Computed values

crystal & symmetry & system & expt. & method & remark & result \\
\hline
tetragonal KMg$_{4}$P$_{3}$ & P4/mmm, #123 & - & - & DFT (LDA) & - & cell volume per atom 22.2 Å3/atom \\
triclinic WMo$_{2}$ & P$\bar{1}$, #2 & -3% (010) biaxial strain & - & EAM (force field) & - & lowest zone-center optical phonon frequency (negative if imaginary) 118.2 cm-1 \\
tetragonal FeCo$_{4}$Ge$_{3}$ & P4/mmm, #123 & - & - & rev-vdW-DF2 & doubtful: it includes the strain energy of another functional's geometry & ΔH$_{f}$ -0.04 eV per atom \\
NiAs-type SnCu & P6$_{3}$/mmc, #194 & - & - & DFT-r2SCAN & - & lowest zone-center optical phonon frequency (negative if imaginary) 109.1 cm-1 \\
MgHfO3 & R-3 & - & - & HSE06+BSE & - & electron–hole binding energy of the lowest direct excitonic state 0.993 eV; E$_{opt}$ (first bright exciton) 5.829 eV; BSE refractive index at 589 nm 2.033 \\
tetragonal BaMg$_{2}$Sb$_{2}$ & I4/mmm, #139 & - & - & TPSSh & - & calculated lowest direct bandgap 1.207 eV \\
triclinic Tl$_{2}$SiSe$_{3}$ & P$\bar{1}$, #2 & -0.8% (001) biaxial strain & - & DFT-r2SCAN & - & strain-induced change in total energy 0.422 meV atom⁻¹; mean biaxial stress (tension positive) -0.267 GPa \\
tetragonal AgMg$_{2}$GaO$_{4}$ & I$\bar{4}$2m, #121 & - & - & optPBE-vdW & - & cell volume per atom 13.1 Å3/atom \\
rhombohedral In$_{2}$Al$_{5}$As$_{4}$P$_{3}$ & R3m, #160 & +0.5% (0001) biaxial strain & - & PET-OMAD-S (machine-learned potential) & - & strain-induced change in total energy 0.537 meV atom⁻¹; mean biaxial stress (tension positive) 0.726 GPa \\
tetragonal Cd$_{4}$SnSb & P4/mmm, #123 & constrained to the Mg$_{4}$SnSb lattice & - & DFT-HSE06 & - & calculated band-gap energy 0.00 eV \\
rhombohedral RbCl$_{3}$ & R$\bar{3}$m, #166 & - & - & DD-r²SCANH & - & calculated band-gap energy 6.36 eV \\
tetragonal ScZnPO & P4/nmm, #129 & - & - & DFT-PBEsol & - & reciprocal of the direction-averaged inverse hole effective mass 0.403 m_e; VRH shear modulus G 27.14 GPa; Young's modulus (Voigt–Reuss–Hill average) 74.34 GPa; elastic constant C$_{11}$ 218.0 GPa; elastic constant C$_{12}$ 49.56 GPa \\
Al4P3As & P-4m2 & -1% biaxial strain in the (001) plane & - & DFT-r2SCAN & - & cell volume per atom 20.8 Å3/atom \\
cubic BaCoIn$_{3}$ & Pm$\bar{3}$m, #221 & constrained to the BaRuIn$_{3}$ lattice & - & DFT-HSE06 & doubtful & spin polarisation in the vicinity of the Fermi level 71.90 % \\
orthorhombic HfSi & Cmcm, #63 & - & - & DFT-r2SCAN & - & density of states N(E) averaged over approximately E$_{F}$ ± 0.2 eV 0.243 states/eV per atom \\
KNaBa2Br6 & R3 & +1.5% biaxial strain in the (0001) plane, other dimensions held & - & GW (G0W0 from r²SCAN) & - & calculated lowest direct bandgap 7.074 eV \\
Si2CGe & P-4m2 & - & - & PET-OMat-S (machine-learned potential) & - & lowest zone-center optical phonon frequency (negative if imaginary) 86.70 cm-1 \\
NbPdAl & P63/mmc & - & - & DFT-HSE06 & - & cell volume per atom 15.7 Å3/atom \\
monoclinic TaV$_{5}$ & C2/m, #12 & - & - & r²SCAN+D3(BJ) & - & cell volume per atom 13.8 Å3/atom \\
trigonal In$_{2}$NP & P3m1, #156 & -0.75% (0001) biaxial strain & - & SevenNet-0+D3(BJ) (machine-learned potential) & - & lowest zone-center optical phonon frequency (negative if imaginary) 17.71 cm-1 \\
monoclinic In$_{2}$TeSe & Cm, #8 & - & - & GW (G0W0 from r²SCAN) & - & calculated band-gap energy 1.23 eV \\
chalcopyrite CuAlSe$_{2}$ & - & - & volume = 21.54 Å³/atom (diffraction) & DFT-PBEsol & - & cell volume per atom 21.3 Å3/atom \\
orthorhombic YSc$_{3}$As$_{3}$S & Amm2, #38 & - & - & PET-OMAD-S (machine-learned potential) & - & VRH shear modulus G 56.81 GPa; Young's modulus (Voigt–Reuss–Hill average) 140.4 GPa; Γ-point frequency of the computational cell's topmost phonon branch 290.8 cm-1; energy relative to the composition-weighted average of Sc$_{4}$As$_{3}$S and Y$_{4}$As$_{3}$S in their Cmmm forms 8.939 meV atom⁻¹; ν$_{VRH}$ 0.235; speed of sound (longitudinal, polycrystalline) 5.747 km s⁻¹ \\
Zn2GaPN4 & I-4 & - & - & r²SCAN+D4 & without LO-TO splitting & highest-frequency Γ mode without LO–TO splitting 894 cm-1 \\